First-principles data

According to HSE06, VWO5 (space group Amm2) has a volume of 12.5 A^3/atom.
At the PBEsol level, CaF2-type CoSi2 (-3% strain applied along the [111] axis) shows an electronic density of states near the Fermi level (within about 0.2 eV) of 0.340 states/eV per atom, an avg. Fermi velocity vF of 7.396 10⁵ m/s, a Drude plasma energy ħω_p averaged over directions of 6.499 eV, a free-carrier plasma energy in the ab plane of 6.453 eV, an ωp ∥ c of 6.590 eV and an orientation-averaged ρλ product of 9.159 10⁻¹⁶ Ω m². Experimentally, unstrained CoSi2 (Fm-3m) has a plasma energy of 5.8 eV (optical).
At the HSE06 level, tetragonal Al2TeSe4 (space group I4/m) (-1% (001) biaxial strain) shows a calculated lowest direct band-gap energy E_dir of 2.639 eV.
At the r2SCAN level, trigonal Na2Ta2SeS3 (space group P3m1) shows a min. optical phonon freq. at Γ (imag. as negative) of 41.37 cm⁻¹, a mean electronic dielectric constant ε∞ of 10.40 and a static refractive index n(0) averaged over directions of 3.226.
According to r2SCAN+D3(BJ)-ATM, RbCdClBr2 (space group P21/m) has a volume of 31.8 A^3/atom.
At the optB86b-vdW level, RhPt5 (space group P2/m) shows an electronic density of states near the Fermi level (within about 0.4 eV) of 1.582 states/eV per atom.
At the PET-OMat-S (machine-learned potential) level, ZnSnBi2 (space group I-42d) (+1.5% uniaxial strain along [001], other dimensions held) (remark: without LO-TO splitting) shows a highest phonon wavenumber at q = 0 (without LO–TO splitting) of 155 cm⁻¹.
At the mBJ level, tetragonal Ba2HfZrN4 (space group I-4) shows a calculated lowest direct band-gap energy E_dir of 3.342 eV.
According to optB88-vdW, tetragonal HfAg5 (space group P4/mmm) (+1% (001) biaxial strain) has a volume of 18.9 A^3/atom.
At the HSE06 level, CaMgLa2 (space group Fm-3m) shows an elastic stiffness constant C44 of 31.94 GPa and a Poisson's ratio (Hill) of 0.242.
According to r2SCAN, cubic Ni4N (space group Pm-3m) (remark: doubtful) has a min. optical phonon freq. at Γ (imag. as negative) of 149.0 cm⁻¹.
According to r2SCAN, Be2SSe (space group I-42d) has a D_calc of 3.392 g/cm³, a ⟨dNN⟩ of 2.148 Å, a cell parameter a of 5.019 Å, a unit cell dimension c of 10.03 Å and a ⟨d⟩ from the Be site to its 4 NNs of 2.174 Å.
According to PET-OMat-S (machine-learned potential), Cd3ZnIn2 (space group P4/mmm) (remark: doubtful: it relaxed to a cell whose proportions differ from the given one's by over 8%) has a ΔHf of 0.05 eV per atom.
According to r2SCAN+SOC, tetragonal Pd4Au3Al (space group I4/mmm) has an electronic density of states near the Fermi level (within about 0.2 eV) of 0.199 states/eV per atom.
According to rSCAN, orthorhombic KLi2F3 (space group Immm) has a calculated lowest direct band-gap energy E_dir of 8.004 eV.
According to r2SCAN, cubic Cr6PdPtN2 (space group Fm-3m) (under +2.25% shear between [001] and [110]) has a min. optical phonon freq. at Γ (imag. as negative) of 107.8 cm⁻¹.
According to PBEsol, tetragonal TiRh4Zn2Mg (space group P4/mmm) has a compression modulus of 185 GPa.
At the WC level, tetragonal Cs2O (space group P42/mnm) shows a calculated E_gap of 0.21 eV. When Cs2O (R-3m) is measured, the band gap is 2.0 eV.
At the BEEF-vdW level, rhombohedral Ba3La4O9 (space group R3) shows a ΔHf of -3.18 eV per atom.
At the r2SCAN level, trigonal Si3C (space group P3m1) (pressure: 9 GPa) (remark: doubtful: the cell's symmetry or starting geometry may have kept it from a lower structure) shows an electronic density of states near the Fermi level (within about 0.4 eV) of 0.279 states/eV per atom.
According to PBEsol, monoclinic Sr2CrNbO6 (space group C2/m) (pressure: 4 GPa) (remark: not the ground state) has a min. optical phonon freq. at Γ (imag. as negative) of 45.95 cm⁻¹.
At the PBEsol level, rock-salt ScSe (space group Fm-3m) shows a volume of 19.6 A^3/atom. Experiment gives it a volume of 20.09 Å³/atom (diffraction).
According to PBEsol, CuAu-ordered GaAlN2 (space group P-4m2) (pressure: 6 GPa) has a min. optical phonon freq. at Γ (imag. as negative) of 252.6 cm⁻¹, a directionally averaged lattice thermal conductivity κL at 300 K of 158.7 W/m·K, a lattice contribution to the thermal conductivity normal to the c axis at 300 K of 173.9 W/m·K, a lattice thermal conductivity in the c direction at 300 K of 128.1 W/m·K and an average κL at 300 K (isotopically pure) of 172.0 W/m·K.
According to PBEsol+SOC, trigonal Y2ZrN3 (space group P-3m1) (pressure: 8 GPa) has an electronic density of states near the Fermi level (within about 0.2 eV) of 0.186 states/eV per atom.